rhombohedral Bi₂Te₃ [R-3m, No. 166], isolated sheet, 3 monolayers by PBE+D3(BJ) -> calculated bandgap energy 0.4 eV [observed: Bi2Te3 (rhombohedral tetradymite, R-3m): band gap 0.14 eV (film, 10 layers, 300 K, ARPES)]
tetragonal SrTiO₃ [I4/mcm, No. 140] by GW (G0W0 from PBE) -> calculated bandgap energy 3.6 eV [observed: band gap 3.22 eV (perovskite, single crystal, 8 K, photoluminescence)]
tetragonal ZrTi₃VN₅ [I4mm, No. 107], (110) face, 4.3 Å thin film by GGA-PBE -> calculated bandgap energy 0.0 eV
orthorhombic Ta₂O₅ [Cmmm, No. 65], (010) face, 19.5 Å thin film by HSE06@PBE -> calculated bandgap energy 2.8 eV [observed: bulk Ta2O5 (phase not stated): band gap 4.0 eV]
cubic ordered Si₀.₃₇₅Ge₀.₆₂₅ [P-43m, No. 215] by GGA-PBEsol -> calculated bandgap energy 0.3 eV
tetragonal GeO₂ [P4₃2₁2, No. 96], (001) face, 7.3 Å thin film by GGA-PBE -> calculated bandgap energy 2.0 eV [observed: bulk GeO2 (rutile, P42/mnm): band gap 4.68 eV (10 K, optical absorption)]
hexagonal Hf₃Sb [P6₃/mmc, No. 194], (0001) face, 10.3 Å thin film by GGA-PBEsol -> calculated bandgap energy 0.0 eV
hexagonal close-packed Mg by rSCAN -> calculated bandgap energy 0.0 eV [observed: band gap 0 eV (a metal, no gap)]